Calculated properties

- tetragonal ordered Hf0.5Ti0.5O2 (I-4m2, tetragonal), (001) biaxial strain, ε = +0.8%: DFT-LDA strain energy 1.378 meV atom⁻¹, ⟨σ∥⟩ (tension positive) 2.424 GPa
- tetragonal ordered Cs3OBr0.5I0.5 (P4/mmm, tetragonal): SevenNet-0 (machine-learned potential) (remark: without LO-TO splitting) highest phonon wavenumber at q = 0 (without LO–TO splitting) 224 1/cm
- tetragonal Mn3IrP (P-4m2, tetragonal): r2SCAN meta-GGA magnetic moment per atom 0.00 μB/atom
- rhombohedral ordered PbZr0.5Ti0.5O3 (R3m, rhombohedral): DFT (PBEsol) E − E(Pmm2) -2.67 meV atom⁻¹
- monoclinic GeSi2O6 (C2, monoclinic), (100) biaxial strain, ε = +0.5%: rigid-ion Morse (force field) V/N 13.9 Å^3/atom
- tetragonal SrAl2ZrO6 (P4/mmm, tetragonal): HSE06@PBE calculated minimum vertical band gap 4.325 eV
- Cs3RbF4 (Cmmm), +0.75% uniaxial strain along [100]: DFT (PBE) strain energy 0.174 meV atom⁻¹, uniaxial tensile stress (negative in compression) 0.179 GPa
- rhombohedral AuCu3OS (R3m, rhombohedral): PBE+U+D3 (remark: doubtful: it relaxed to a cell whose proportions differ from the given one's by over 8%) V/N 17.3 Å^3/atom
- Nb6AsP5 (C2), +2% uniaxial strain along [100]: DFT (PBE) strain energy 6.717 meV atom⁻¹, uniaxial tensile stress (negative in compression) 6.566 GPa
- rhombohedral ordered In0.4Ga0.6Sb0.2As0.8 (R3m, rhombohedral): DFT (PBEsol) calculated energy gap 0.00 eV
- GeSiO4 (P21), on the lattice of SnSiO4: DFT (PBEsol) average nearest-neighbour interatomic distance 1.669 Å, average of the 4 shortest interatomic distances from the Ge site 1.752 Å
- orthorhombic Ga3PSb2 (Imm2, orthorhombic): DFT (PBEsol) bulk modulus K 61 GPa
- MnP-type nickel monosilicide, at p = 6 GPa: DFT (PBEsol) longest Ni bond length in the first coordination shell 2.627 Å, ΔV/V0 -3.047 %
- tetragonal ordered ZnSe0.2Te0.8 (I-4, tetragonal): PET-OMat-S+D3(BJ) (machine-learned potential) V/N 27.0 Å^3/atom
- rhombohedral ordered Cd0.2Mg0.8Se0.2Te0.8 (R-3m, rhombohedral): DFT-LDA V/N 24.9 Å^3/atom
- hexagonal zinc(II) sulfide: DFT-LDA elastic tensor component C33 155.8 GPa, elastic tensor component C44 28.89 GPa; vs experiment: C33 = 140.8 GPa, C44 = 28.6 GPa
- orthorhombic InAl5P2As4 (Pmm2, orthorhombic): GFN1-xTB (tight binding) Debye temperature from elastic constants 308.5 K
- RbK5Cl6 (C2/m), +2.25% biaxial strain in the (100) plane, other dimensions held: PET-MAD-S 1.6 (machine-learned potential) strain energy 3.851 meV atom⁻¹, ⟨σ∥⟩ (tension positive) 0.827 GPa
- tetragonal Co2Pd3Si10 (I4/mmm, tetragonal), (001) biaxial strain, ε = +1.6%: DFT (PBEsol) calculated energy gap 0.00 eV
- orthorhombic La4Fe3Sn8 (Pmm2, orthorhombic): DFT (PBE) V/N 25.6 Å^3/atom
- rhombohedral CaMn2As2O8 (R-3, rhombohedral): PBE+U V/N 12.1 Å^3/atom
- rhombohedral Zn3InAlO6 (R3m, rhombohedral), -2.4% strain applied along the [1-100] axis: PET-OMat-S (machine-learned potential) strain energy 3.120 meV atom⁻¹, uniaxial tensile stress (negative in compression) -3.431 GPa
- rhombohedral Sc2H3Br3 (R32, rhombohedral): PBE+D3(BJ) V/N 15.9 Å^3/atom
- BiInSe2Te (R3m): PBE+D3(BJ) mass density 7.101 g/cm³, average nearest-neighbour interatomic distance 2.883 Å, cell length a 4.168 Å, c lattice constant 28.42 Å, average of the 6 shortest interatomic distances from the Bi site 2.975 Å
- tetragonal NbW2 (I4/mmm, tetragonal): PET-MAD-S 1.6 (machine-learned potential) V/N 16.6 Å^3/atom
- tetragonal SrTiO3 (strontium titanium oxide) (P4/mbm, tetragonal), same cell size and shape as SrHfO3: DFT (PBE) calculated energy gap 1.53 eV; vs experiment: unstrained SrTiO3 (perovskite): band gap = 3.2 eV (indirect, approximate)
- AuSn3 (Pm-3m): DFT (PBEsol) wavenumber of the lowest-lying optical phonon at the Brillouin zone centre (negative if imaginary) 36.23 1/cm
- orthorhombic LaYAl2O6 (Imm2, orthorhombic): DFT-LDA (remark: doubtful: it includes the strain energy of another functional's geometry) heat of formation -3.68 eV atom⁻¹
- cuprite dicopper oxide, +2% strain applied along the [111] axis: PET-OMat-S (machine-learned potential) (remark: without LO-TO splitting) highest phonon wavenumber at q = 0 (without LO–TO splitting) 640 1/cm; vs experiment: unstrained Cu2O (cuprite, Pn-3m): highest zone-centre phonon = 605 cm⁻¹ (single crystal, infrared reflectance with Kramers-Kronig transformation)
- trigonal PbZnSSe (P3m1, trigonal): PET-OMat-S (machine-learned potential) (remark: doubtful: the cell is unstable against strain in DFT) elastic tensor component C11 53.83 GPa, elastic tensor component C12 24.83 GPa, elastic tensor component C13 26.15 GPa, elastic tensor component C33 55.89 GPa, elastic tensor component C44 -14.59 GPa
- TiMoN2 (P-3m1): r2SCAN meta-GGA (remark: doubtful: it includes the strain energy of another functional's geometry) heat of formation -1.08 eV atom⁻¹
- monoclinic K2Sn2Se5 (C2/c, monoclinic), at p = 4.5 GPa: HSE06@PBE calculated minimum vertical band gap 1.593 eV